Calculated properties

Within PET-OMat-S (machine-learned potential), tetragonal Ga3Al3Ni4V2 (#139) is found to have a G_VRH of 59.57 GPa, a VRH Young's modulus of 157.9 GPa, a maximum zone-centre vibrational frequency of the computational cell of 322.2 1/cm, an alloy formation enthalpy from the P4/mmm parent compounds VNi2Al3 and VNi2Ga3 of -3.987 meV/atom, a polycrystalline Poisson's ratio ν (Hill average) of 0.325 and a longitudinal sound speed in the polycrystalline material of 5.833 km/s.
Within AM05, cubic CuCoHf2 (#225) is found to have a density of states within about 0.2 eV of the Fermi energy of 0.826 states/eV per atom and a mean Fermi velocity ⟨vF⟩ of 3.291 10⁵ m/s.
rhombohedral HfSi5C6 (#146) (-1.5% biaxial strain in the (0001) plane) was studied in DSH, where its calculated bandgap equals 2.40 eV.
Within LDA, tetragonal CO2 (#136) (at 4 GPa) is found to have a V/N of 10.5 Å3/atom. Experiment gives CO2 (Pa-3) at ambient pressure a volume of 14.82 Å³/atom (150 K, diffraction).
Within PBEsol, KCaBr3 (Cmcm) (-1.5% biaxial strain in the (001) plane) is found to have a strain energy of 1.629 meV/atom and a mean in-plane stress (negative in compression) of -0.571 GPa.
Within r2SCAN, MgZn3O4 (Pmm2) is found to have a wavenumber of the lowest-lying optical phonon at the Brillouin zone centre (negative if imaginary) of 96.64 1/cm, an average κL at 300 K of 30.93 W/(m K) and a Tr(κL)/3 at 300 K with zero isotopic mass variance of 33.42 W/(m K).
Within HSE06, tetragonal MoCs2OBr5 (#107) (remark: without LO-TO splitting) is found to have a highest optical phonon frequency at Γ of 1021 1/cm.
Within r2SCAN, tetragonal Ti4S5 (#87) is found to have a formation energy per atom of -1.57 eV/atom.
Within r2SCAN, tetragonal ZnBeTe2 (#122) is found to have a calculated min. direct gap of 2.476 eV.
Within MACE-MPA-0 (machine-learned potential), tetragonal AgPtW (#129) (remark: without LO-TO splitting) is found to have a highest optical phonon frequency at Γ of 162 1/cm.
rhombohedral InB4N3As2 (#160) was studied in HSE06, where its formation energy per atom equals 0.14 eV/atom.
Within PBEsol, Ba3SrZn2S6 (Cm) is found to have a V/N of 25.8 Å3/atom.